Calculated properties

crystal  symmetry  system  experiment  method  calculated band-gap energy [eV]
InGaNAs  R3m, No. 160  (11-20)-oriented surface, thickness t = 3.8 Å  -  DFT-LDA  1.73
HfAl  P-6m2, No. 187  -  -  r²SCAN+D3(BJ)-ATM  0.00
Mg2SSe  P3m1, No. 156  (11-20)-oriented surface, thickness t = 12.5 Å  -  HSE06@PBE  3.90
β-SbO2  -  (001)-oriented surface, thickness t = 3.9 Å  bulk SbO2 (Pna21): band gap = 3.26 eV (powder, UV-vis absorption at room temperature)  WC  0.00
GaAlSb2  Cm, No. 8  (010)-oriented surface, thickness t = 6.6 Å  -  HSE06@PBE  0.58
TiO2-II  Pbcn, No. 60  (001)-oriented surface, thickness t = 9.8 Å  TiO2 (Pbcn): band gap = 3.18 eV (powder, nanostructure, valence-loss EELS and UV-VIS diffuse reflectance)  hybrid DFT (HSE06)  4.06
Ga3AsP2  P4mm, No. 99  -  -  DFT (PBE)  0.00
Cs2TiBrICl4  I4mm  (100) surface, 14.8 Å film  -  B3LYP  2.70